{"formula": "Ag₂PdAl", "sg": "P3m1, no. 156", "case": "pressurized to 2.5 GPa", "xc": "LAK", "calculated band-gap energy [eV]": 0.00}
{"formula": "Ag₃Cu₃AlSn", "sg": "Pm, no. 6", "case": "(001)-plane biaxial strain: +1.2%", "xc": "r²SCAN", "density of states N(E) averaged over approximately EF ± 0.2 eV [states/eV per atom]": 0.263}
{"formula": "RuNi₂Si₆", "sg": "P3̄m1, no. 164", "case": "constrained to the RuMo₂Si₆ lattice", "xc": "PBEsol", "density of states N(E) averaged over approximately EF ± 0.2 eV [states/eV per atom]": 0.624}
{"formula": "ordered Zr₀.₅Ti₀.₅O₂", "sg": "Cmmm, no. 65", "case": "biaxially strained by +1.6% in the (100) plane, cell otherwise fixed", "lab value": "unstrained Zr0.5Ti0.5O2 (alloy, Pbcn): band gap = 3.65 eV (diffuse reflectance at room temperature)", "xc": "LDA", "calculated band-gap energy [eV]": 2.02}
{"formula": "MnFe₅Se₆", "sg": "P3̄m1, no. 164", "case": "(0001)-plane biaxial strain: +2.4%", "xc": "LDA", "remark": "doubtful", "strain energy [meV per atom]": 6.835}
{"formula": "2H-SnS₂", "lab value": "static permittivity = 6.2 (along c)", "xc": "PBE+D3(BJ)", "ε(0)": 15.4}
{"formula": "La₂ScLuO₆", "sg": "Pm, no. 6", "case": "+1% [001] uniaxial strain", "xc": "PBE", "strain energy [meV per atom]": 0.485, "σ (uniaxial, tension positive) [GPa]": 1.172}
{"formula": "GeZrO4", "sg": "P-4m2", "xc": "PBE", "remark": "doubtful", "mh* (harmonic average over directions) [m0]": 1.636}